Benchmark for C10H14CdN4O4 (P-1)

Volume
- calculated, r2SCAN+rVV10: 9.32 Å³/atom
- measured: 10.08 Å³/atom (293 K, diffraction)